- Bi2ZnB2O7 (Pba2, orthorhombic): B3LYP (remark: of the electrons alone, at long wavelengths) refr. index 2.00, birefringence 0.0726
- chalcopyrite-type ZnSiP2: rVV10 effective isotropic shear modulus μ 54.1 GPa, polycrystalline Young's modulus E 133 GPa, isotropic Poisson ratio ν 0.232, C11 133 GPa, C12 54.6 GPa, C13 59.8 GPa
- YB6 (Pm-3m, cubic): rVV10 longitudinal velocity of sound 8.64 km s⁻¹, transverse sound speed c_T 4.59 km s⁻¹, T_Debye 646 K [expt.: Debye temperature = 570 K (diffraction, x-ray)]
- Fe2Ge3 (P-4c2, tetragonal): HSE local spin moment on Fe 2.74 μ_B
- spinel CdCr2O4 (Fd-3m, cubic): revPBE (remark: of the electrons alone, at long wavelengths) refr. index 2.46, birefringence 0.000
- Na2SiO3 (Cmc2_1, orthorhombic): vdW-DF3-opt2 formation energy per atom -2.48 eV/atom [expt.: formation enthalpy = -1554.9 kJ/mol (298 K)]
- Fe7C3 (Pnma): revPBE a-axis lattice constant 4.541 Å, cell length b 6.892 Å, c-axis lattice parameter 11.795 Å [expt.: a = 4.537, b = 6.892, c = 11.913 Å (diffraction, on the paper's own axes)]
- Cu3Mg(OH)6Cl2 (P-3m1): revPBE+D3 a-axis lattice constant 6.254 Å, c-axis lattice parameter 5.663 Å [expt.: a = 6.273, c = 5.747 Å (293 K, diffraction)]
- rutile CrO2 (P42/mnm): r2SCAN0 a-axis lattice constant 4.346 Å, c-axis lattice parameter 2.920 Å [expt.: a = 4.41, c = 2.91 Å (tetragonal)]
- zinc-blende CdTe (F-43m), on the r2SCAN+rVV10 structure: CAM-B3LYP computed E_gap 3.84 eV [expt.: band gap = 1.5 eV (zinc blende)]
- Cu3SbSe4 (I-42m): r²SCAN a-axis lattice constant 5.660 Å, c-axis lattice parameter 11.280 Å [expt.: a = 5.631, c = 11.23 Å (permingeatite, natural mineral, minor As on Sb site)]
- LuMnO3 (P6_3cm, hexagonal): MS2 effective isotropic shear modulus μ 79.7 GPa, polycrystalline Young's modulus E 208 GPa, isotropic Poisson ratio ν 0.305, C11 242 GPa, C12 126 GPa, C13 133 GPa
- Pb3BiV3O12 (Cc, monoclinic): revPBE+D3 a-axis lattice constant 10.811 Å, cell length b 15.284 Å, c-axis lattice parameter 9.355 Å, β angle 125.29 °
- zinc-blende AlP (F-43m, cubic), at the r²SCAN equilibrium geometry: AFQMC cohesive energy 4.32 eV/atom [expt.: cohesive energy = 4.0513 eV per atom (sphalerite, heat of atomization from formation and evaporation heats)]
- UAs2 (P4/nmm, tetragonal): PET-OMat (a learned potential that was trained on PBE), at its own relaxed structure and not DFT's volume per atom 21.2 Å³/atom [expt.: volume = 21.15 Å³/atom (diffraction)]
- rock-salt LaS (Fm-3m, cubic): HSEsol (remark: the same as its TO mode, since it is a metal in this method) long-wavelength LO phonon frequency ω_LO 274 cm⁻¹